First-principles data

Q: What does PBEsol give for InIrCa₄ in F-43m?
A: The modulus of elasticity in shear is 16 GPa and the Young's modulus of elasticity is 41 GPa.

In the lab, Bi2S3 (Pnma) shows a Young's modulus of 41.5 GPa.
Q: What does r2SCAN+rVV10 give for Bi2S3 in P21/c?
A: The modulus of elasticity in shear is 14 GPa and the Young's modulus of elasticity is 36 GPa.

Task: estimate the r2SCAN result for Al₄BeTl₄Si₂S₁₃ in I-4c2.
Answer: modulus of elasticity in shear 13 GPa and Young's modulus of elasticity 31 GPa

Task: estimate the r2SCAN result for Cu₅Y₃ in P-62m.
Answer: modulus of elasticity in shear 19 GPa and Young's modulus of elasticity 52 GPa

Q: What does r2SCAN+rVV10 give for Li2InGaTe4 in I-4?
A: The modulus of elasticity in shear is 13 GPa and the Young's modulus of elasticity is 34 GPa.

Q: What does r2SCAN+rVV10 give for Hg2OCl in P-1?
A: The modulus of elasticity in shear is 6 GPa and the Young's modulus of elasticity is 18 GPa.

Task: estimate the r2SCAN result for Al₅MgBa₂Si₂ in P-4m2.
Answer: modulus of elasticity in shear 39 GPa and Young's modulus of elasticity 95 GPa

Task: estimate the r2SCAN result for Al₂Pt₂Ca in I4/mmm.
Answer: modulus of elasticity in shear 33 GPa and Young's modulus of elasticity 91 GPa

Task: estimate the r2SCAN+rVV10 result for Hf₁₉C₁₆As₄ in P-3m1.
Answer: modulus of elasticity in shear 154 GPa and Young's modulus of elasticity 373 GPa

In experiments on Ag (Fm-3m), the shear modulus is 28 GPa (single crystal) and the Young's modulus is 75.8 GPa (fcc, average).
Q: What does r2SCAN+rVV10 give for fcc Ag?
A: The modulus of elasticity in shear is 32 GPa and the Young's modulus of elasticity is 89 GPa.

Q: What does r2SCAN give for Pt₃Mo in C2/m?
A: The modulus of elasticity in shear is 126 GPa and the Young's modulus of elasticity is 330 GPa.

Task: estimate the r2SCAN+rVV10 result for SnIn₄S₈ in R3m.
Answer: modulus of elasticity in shear 23 GPa and Young's modulus of elasticity 61 GPa

Task: estimate the r2SCAN result for AlMgRb₂Ge₂ in Pmma.
Answer: modulus of elasticity in shear 15 GPa and Young's modulus of elasticity 38 GPa

Task: estimate the r2SCAN result for AlAu in P4/nmm.
Answer: modulus of elasticity in shear 19 GPa and Young's modulus of elasticity 54 GPa

Q: What does r2SCAN+rVV10 give for ordered Hf₀.₂₅Ti₀.₇₅O₂ in P2/c?
A: The modulus of elasticity in shear is 81 GPa and the Young's modulus of elasticity is 215 GPa.

Q: What does r2SCAN+rVV10 give for Ca3SnTe4 in Pm-3m?
A: The modulus of elasticity in shear is 27 GPa and the Young's modulus of elasticity is 66 GPa.

Q: What does r2SCAN give for Cs3P7 in P41?
A: The modulus of elasticity in shear is 5 GPa and the Young's modulus of elasticity is 14 GPa.

Q: What does r2SCAN give for BiLa₂Sb in P4/mmm?
A: The modulus of elasticity in shear is 31 GPa and the Young's modulus of elasticity is 78 GPa.

Task: estimate the r2SCAN result for Al₁₂Au₃Cu₂Si in C2/m.
Answer: modulus of elasticity in shear 55 GPa and Young's modulus of elasticity 141 GPa

Q: What does r2SCAN+rVV10 give for Sn₂Cd₂Sb₃As in C2?
A: The modulus of elasticity in shear is 21 GPa and the Young's modulus of elasticity is 55 GPa.

Q: What does r2SCAN+rVV10 give for MgSb₆ in C2/m?
A: The modulus of elasticity in shear is 10 GPa and the Young's modulus of elasticity is 24 GPa.

Q: What does r2SCAN give for Ta₈RbC₄Se₈ in P3m1?
A: The modulus of elasticity in shear is 26 GPa and the Young's modulus of elasticity is 66 GPa.

Q: What does r2SCAN give for HfSc₃N₃ in Pm-3m?
A: The modulus of elasticity in shear is 141 GPa and the Young's modulus of elasticity is 341 GPa.

Task: estimate the r2SCAN+U result for Al₂NiGeO₆ in R3.
Answer: modulus of elasticity in shear 134 GPa and Young's modulus of elasticity 338 GPa